IrSe2 (Pnma) by r2SCAN0 => lattice constant a 20.909 Å, lattice parameter b 3.734 Å, c 5.934 Å [measured: a = 20.94, b = 3.74, c = 5.93 Å (diffraction, on the paper's own axes)]
alpha-quartz GeO2 (P3121) by AM05 => lattice constant a 5.050 Å, c 5.712 Å [measured: a = 4.989, c = 5.653 Å (single crystal, 295 K, single-crystal X-ray diffraction)]
D019 lanthanum trialuminide by DFT-HSE06 => lattice constant a 6.623 Å, c 4.688 Å [measured: a = 6.667, c = 4.616 Å (hexagonal, precipitate in Ti alloy)]
BaLa2ZnO5 (I4/mcm, tetragonal) by r2SCAN+D3 => lattice constant a 6.879 Å, c 11.546 Å [measured: a = 6.91, c = 11.598 Å (tetragonal, x-ray powder Rietveld refinement)]